DFT results

With PET-OMAD-S (machine-learned potential), we obtain for PbAs2O6 (#162) a shear modulus (VRH average) of 54.43 GPa, an aggregate Young's modulus Y (VRH) of 141.4 GPa, an elastic modulus C11 of 258.1 GPa, an elastic modulus C12 of 110.1 GPa, an elastic modulus C13 of 63.10 GPa and an elastic modulus C33 of 137.5 GPa.
Calculations on Ta2HfC3 (#139) with DFT-r2SCAN yield an elastic modulus C33 of 674.9 GPa, an elastic modulus C44 of 200.3 GPa, a directionally averaged bare plasma frequency of 6.908 eV, a bare in-plane plasma frequency ω_p,ab of 6.761 eV, a Drude plasma energy ħω_p along the c axis of 7.192 eV and a direction-averaged ρλ of 9.229 10⁻¹⁶ Ω m².
With DFT-PBEsol, we obtain for fluorite-type CoSi2 (#225) (-3% uniaxial strain along [001], other dimensions held) a (ρλ)_ab of 8.819 10⁻¹⁶ Ω m², a ρλ figure of merit for c-axis transport of 9.432 10⁻¹⁶ Ω m², a ΔE vs. the undeformed cell of 10.06 meV atom⁻¹ and a uniaxial normal stress (compression negative) of -8.928 GPa.
Calculations on ZrTa2B6 (R-3m) with DFT-PBE yield an electronic DOS in a window of about ±0.4 eV centered on the Fermi energy of 0.256 states/eV per atom, a shear modulus (VRH average) of 215.0 GPa, an aggregate Young's modulus Y (VRH) of 514.5 GPa, a max. Γ phonon freq. (computed cell) of 786.0 cm^-1, an isotropic Poisson ratio (VRH) of 0.197 and a speed of sound (longitudinal, polycrystalline) of 7.529 km/s.
With vdW-DF-C09, we obtain for hexagonal WC (P-6m2) an electronic DOS in a window of about ±0.2 eV centered on the Fermi energy of 0.147 states/eV per atom.
Calculations on Cu3Sn (#225) (on the lattice of Cu3Al) with DFT-PBEsol yield an electronic DOS in a window of about ±0.2 eV centered on the Fermi energy of 0.184 states/eV per atom, a Fermi-surface average of v_F of 13.38 10⁵ m/s, a directionally averaged bare plasma frequency of 8.404 eV and a direction-averaged ρλ of 9.150 10⁻¹⁶ Ω m².
Calculations on ZrTi3N4 (#65) with DFT-PBE yield a ΔH_f of -1.92 eV/atom.
Calculations on NiCu3 (#221) (on the lattice of PtCu3) with DFT-PBEsol yield a total magnetic moment per atom of 0.00 μB/atom.
With DFT-r2SCAN, we obtain for hexagonal close-packed Tl (remark: doubtful) a mean atomic volume of 30.2 Å3/atom. In experiments on it, the volume is 28.57 Å³/atom (297 K, diffraction).
With PET-OMat-S (machine-learned potential), we obtain for TiMo2 (#139) a lowest zone-center optical phonon frequency (negative if imaginary) of 203.9 cm^-1.
Calculations on ScAlN2 (P3m1) (-4.5% biaxial strain in the (0001) plane) with DFT-PBEsol yield a strain along the (0001) plane normal of 5.325 %.
Calculations on InAlP2 (#156) with DFT-PBEsol yield a mean atomic volume of 22.8 Å3/atom.